DFT results

We ran revPBE+D3(BJ) on the (11-20) surface of ZnSiN2 [P3m1] (7.6 Å film) and found that its ionization potential (IP) is 5.1 eV. We ran DFT-r2SCAN on NiRu3Si8 [Pm-3m] and found that its enthalpy of formation is -0.3 eV atom⁻¹. We ran PBE+D3(BJ) on Ga4TeSe2S [P2/m] and found that its length of lattice vector a is 6.580 Å, its b is 3.822 Å, its lattice constant c is 16.07 Å and its β (conventional cell) is 90.70 °. When the (11-20) facet of 3R-copper indium oxide (slab thickness = 8.3 Å) is calculated with revPBE (remark: doubtful: it includes the strain energy of another functional's geometry), the surface energy is 0.8 J m⁻². We ran SCAN on PdNiSi4 [R-3m] and found that its N(E) within ~0.4 eV of EF is 0.298 states/eV per atom. When substitutional N on the O site in LaOH [P4/nmm] (site fraction 1/8) is calculated with AM05 (remark: doubtful), the total spin magnetic moment of the cell is 0.984 μB. When the (11-20) facet of Pb2SnS2Se [P3m1] (slab thickness = 8.5 Å) is calculated with DFT (LDA) (remark: doubtful: it includes the strain energy of another functional's geometry), the surface energy is 0.4 J m⁻². We ran DFT-PBEsol on InGa4P3As2 [Cm] and found that its bulk modulus is 74 GPa. When HfNb2Zr2N5 [Cm] is calculated with DFT-PBE, the enthalpy of formation is -1.5 eV atom⁻¹. We ran DFT-PBEsol on a neutral missing O atom (site 8 of 8) in Zn3Al2SnO8 [Cm] (cell size N_atoms = 28) and found that its calculated width of the largest electronic gap close to EF is 1.346 eV and its calculated HOMO-LUMO gap is 1.346 eV. When a neutral missing O atom (3-fold site) in magnesium metavanadate [C2/m] (27 atoms per supercell, pure elements as reference) is calculated with DFT-PBE, the formation energy is 4.3 eV. In the lab, bulk ZnSiP2 (chalcopyrite, I-42d) shows a band gap of 2.15 eV (single crystal, 77 K, pseudodirect, lowest of three valence bands, polarized optical absorption). We ran DFT-PBE on the (110) facet of chalcopyrite zinc silicon phosphide [I-42d] (slab thickness = 3.8 Å) and found that its calculated electronic band gap is 1.5 eV. When LaRu3SiSb [P-6m2] is calculated with DFT-PBEsol, the length of lattice vector a is 5.745 Å, the lattice constant c is 3.796 Å, the ρ is 9.058 g/cm³, the avg. NN distance rNN is 2.621 Å and the separation of the closest pair of atoms is 2.454 Å. We ran DFT-PBE on the (010) surface of Sc3In2N5 [Immm] (6.9 Å film) and found that its ionization potential (IP) is 4.1 eV. Measurements on TiN (Fm-3m) find a volume of 9.49 Å³/atom (diffraction). We ran DFT-PBEsol on titanium nitride [I4/mmm] and found that its volume is 9 A^3/atom. When the (001) facet of t-lanthanum niobate (slab thickness = 8.6 Å) is calculated with DFT-PBEsol, the ionization potential (IP) is 6.9 eV. When neutral Li in an interstitial position in Ba2LaTaO6 [R-3] (cell size N_atoms = 30) is calculated with DFT-PBE, the calculated width of the largest electronic gap close to EF is 3.739 eV and the calculated HOMO-LUMO gap is 0.000 eV. We ran DFT-r2SCAN on L12 Pt3Zn and found that its N(E) within ~0.2 eV of EF is 0.784 states/eV per atom and its ⟨vF⟩ is 4.846 10⁵ m/s. When the (10-10) surface of wurtzite AlSb [P63mc] (15.1 Å film) is calculated with DFT-PBEsol, the avg. NN distance rNN is 2.648 Å, the separation of the film's two opposite outermost atomic planes is 13.14 Å and the separation of the closest pair of atoms is 2.585 Å. When RbAlHf2O6 [P4/mmm] is calculated with SevenNet-l3i5+D3(BJ) (machine-learned potential), the enthalpy of formation is -3.0 eV atom⁻¹. When a neutral missing N atom (next to 3 Ge) in Ge5SiN8 [I-4] (cell size N_atoms = 28) is calculated with AM05 (remark: doubtful: the moment doesn't fit the electron count, so bands are partly filled on this k-mesh), the total spin magnetic moment of the cell is 0.831 μB and the largest local magnetic moment (spin contribution) is 0.254 μB. We ran DFT-PBEsol on the (010) facet of Al3GaP4 [Cm] (slab thickness = 7.7 Å) and found that its ionization potential (IP) is 5.8 eV. When the (11-20) surface of CuPt-ordered Ga2AsSb [R3m] (6.3 Å film) is calculated with DFT-PBE, the ionization potential (IP) is 4.7 eV. We ran PET-OMat-S (machine-learned potential) on LiZrSiP [P4/nmm] and found that its volume is 16 A^3/atom.